Calculated properties

Cd5HgS5Se (P3m1); r2SCAN; calculated widest gap near the Fermi level 0.854 eV; calculated gap between filled and empty levels 0.854 eV
GaSe (P-6m2), 2D form, 1 monolayer; PBE+D3(BJ); ionization energy 5.9 eV; vs measured: GaSe (P-6m2): ionisation energy 5.4 eV (ultraviolet photoemission in ultrahigh vacuum)
PdNi2 (Immm), (010) surface, 8.8 Å thin film; MEAM (force field); surface energy 1.8 J/m²
ilmenite NiTiO3 (R-3), Ta_Ti, 1 out of 8; PBEsol; lattice constant a 5.027 Å; lattice constant c 13.63 Å; mean distance from the doped site to its 6 nearest neighbours 1.998 Å; change in volume per atom 1.398 %
In3GaAl2As2Sb4 (C2); PBEsol; formation energy 0.0 eV per atom
Hg4ZnS5 (R3m), (11-20) surface, 8.3 Å film; HSE06+D4; calculated smallest direct gap 1.730 eV
α-PbO2, (100) surface, 5.1 Å thin film; PBEsol; electron affinity 6.9 eV
Hf2Pd (I4/mmm), (110) surface, 4.6 Å film; PBEsol; mean distance to the nearest neighbour 2.679 Å; distance between the film's outermost nuclei 2.200 Å; shortest distance between two atoms 2.679 Å
Sn3SSe2 (P-3m1); LAK (remark: doubtful: it includes the strain energy of another functional's geometry); formation energy -0.3 eV per atom
3R-TaS2 (R3m), 2D form, N = 2 layers; MS2; density of states within about 0.2 eV of the Fermi level 0.779 states/eV per atom
chalcopyrite CdSiAs2; PBEsol; elastic constant C44 44.19 GPa; Poisson's ratio (Hill average) 0.293; longitudinal speed of sound in a polycrystal 4.682 km/s; transverse speed of sound in a polycrystal 2.534 km/s; elastic Debye temperature 293.1 K
ThCu2 (P6/mmm), (10-11) surface, 10.1 Å thin film; PBEsol; work function 3.2 eV
WSSe, neutral Vac_W in a sheet, simulation box of 36 atoms; AM05 (remark: doubtful); ionization energy 5.5 eV
Cd5SeTe4 (R3m); PBEsol; calculated smallest direct gap 0.366 eV; vs measured: Cd5SeTe4 (alloy, F-43m): band gap 1.43 eV (photoluminescence)
Ca2N (R-3m), (11-20) surface, 10.7 Å thin film; LDA; work function 2.5 eV; vs measured: Ca2N (R-3m): work function 2.6 eV (plane perpendicular to the anionic electron layer)
InGaO3 (R-3), neutral Ga interstitial, 40-atom cell, from the pure elements; PBEsol; formation energy 4.5 eV
AlBNP (P3m1), (11-20) surface, 11.1 Å thin film; PBE; mean distance to the nearest neighbour 1.730 Å; distance between the film's outermost nuclei 10.04 Å; shortest distance between two atoms 1.415 Å
MoPt (Pmma), (100) surface, 11.2 Å film; PBE+SOC; density of states within about 0.2 eV of the Fermi level 0.997 states/eV per atom
GeSSe (P2/m); PBEsol (remark: doubtful); density of states within about 0.2 eV of the Fermi level 0.143 states/eV per atom
Li3PS4 (I-42m), (100) surface, 8.3 Å thin film; PBEsol0; ionization energy 6.9 eV
PbCdSeTe (R3m), (11-20) surface, 8.5 Å thin film; PBEsol; electron affinity 4.0 eV
Ba2PbZn3O6 (C2); PBE; volume 17 Å³ per atom
Pb3Se2Te (Immm), neutral Vac_Te, 30-atom supercell, elemental reference states; WC (remark: doubtful: it includes the strain energy of another functional's geometry); formation energy 1.9 eV
rock-salt PbSe (Fm-3m), (001) surface, 9.2 Å thin film; HSE06; calculated band gap 1.2 eV; vs measured: bulk PbSe (NaCl type, Fm-3m): band gap 0.26 eV (at L)